DFT results

BaP$_2$O$_6$ [C2] by r2SCAN -> net spin moment 0.00 Bohr magnetons per atom
hafnium tantalum carbide Hf$_3$TaC$_4$ [Pm$\bar{3}$m] by r2SCAN -> modulus of rigidity (G) 214.8 GPa, modulus of elasticity 509 GPa
cesium niobium technetium sulfide Cs$_2$Nb$_3$Tc$_3$S$_6$ [P$\bar{6}$] by r2SCAN+rVV10 -> ΔE$_f$ -1.07 eV per atom
lithium strontium nitride LiSrN [Pnma] by r2SCANh -> volume per atom 16.4 Å³/atom
K4MnCl6 [Im-3m] by r2SCAN+U (remark: the magnetic order is undecided) -> net spin moment 0.00 Bohr magnetons per atom
Co3ZnH [P3m1] by PBEsol (remark: the magnetic order is undecided) -> maximum local magnetic moment 1.56 Bohr magnetons, magnetization 1.02 T, abs((N_↑ − N_↓)/(N_↑ + N_↓)) at E$_F$ 26 %, magnetic energy difference ΔE = E$_{other}$ − E$_{FM}$ (lowest-energy other order) 3 meV per magnetic atom
Li2Mg [I4/mmm] by r2SCAN -> net spin moment 0.00 Bohr magnetons per atom
strontium tungsten oxide Sr$_3$WO$_6$ [R$\bar{3}$] by r2SCAN -> ΔE$_f$ -2.97 eV per atom
manganese fluoride MnF$_2$ [I4/m] by r2SCAN+U -> ΔE$_f$ -2.90 eV per atom; vs lab value: MnF2 (P42/mnm): formation enthalpy -190 kcal/mol (298 K)
lithium titanium oxide Li$_3$Ti$_2$O$_5$ [C2/m], spin-unpolarized by r2SCAN -> volume per atom 8.7 Å³/atom
vanadium molybdenum germanide V$_6$MoGe$_6$ [P6/mmm] by r2SCAN -> net spin moment 0.00 Bohr magnetons per atom
hcp Y [P63/mmc], no spin by r2SCAN -> density 4.41 g/cm3, cohesive energy 4.08 eV per atom, electronic density of states at the Fermi level N(E$_F$) 1.822 per eV per atom; vs lab value: Y (P63/mmc): cohesive energy 103 kcal/mol (298 K); Y (hcp, P63/mmc): density 4.47 g/cm³ (293 K)
intermetallic ScNi$_4$Al [P4/mmm] by r2SCAN -> density 6.96 g/cm3, cohesive energy 4.84 eV per atom, electronic density of states at the Fermi level N(E$_F$) 0.252 per eV per atom
AlOCl [Pmmn] by r2SCAN+D4 -> exfoliation energy 12.1 meV Å⁻²
SiO$_2$ [R$\bar{3}$] by r2SCAN -> theoretical minimum vertical gap between the valence and conduction bands 6.57 eV; vs lab value: SiO2 (P42/mnm): optical gap 8.75 eV (single crystal, 290 K, optical absorption threshold)
defect pyrochlore Fe$_2$CsF$_6$ [Fd$\bar{3}$m] by r2SCAN -> density 4.14 g/cm3, cohesive energy 4.43 eV per atom, electronic density of states at the Fermi level N(E$_F$) 0.45 per eV per atom